First-principles data

According to GW (G0W0 from PBE), MgCdHF3 (space group Cmcm) (at p = 12 GPa) has a computed E_g^dir of 8.447 eV.
According to HSE06@PBE, Cs3BiSbI9 (space group P3m1) has a computed E_g^dir of 2.339 eV.
At the PBE0@PBE level, orthorhombic perovskite SrZrO3 (space group Pnma) (-3% axial strain in the [010] direction) shows a computed E_g^dir of 6.407 eV.
At the rev-vdW-DF2 level, PbZnSe2 (space group P-6m2) shows a computed E_g^dir of 0.224 eV.
At the DFT-PBE level, LaCr2BO6 (space group R32) (shear strain of +1.5% between the [1-100] and [0001] directions) shows a computed E_g^dir of 1.349 eV.
According to HSE06@PBE, HfS2 (space group P63mc) has a computed E_g^dir of 2.910 eV.
According to PBEsol+U, Pb2TiHfO6 (space group Pmm2) has a computed E_g^dir of 2.801 eV.
At the DFT-PBEsol level, cinnabar HgTe (-2.25% axial strain in the [1-100] direction) shows a computed E_g^dir of 0.544 eV. Experiment gives unstrained HgTe (F-43m) a band gap of 0 eV (a semimetal, at an unstated temperature).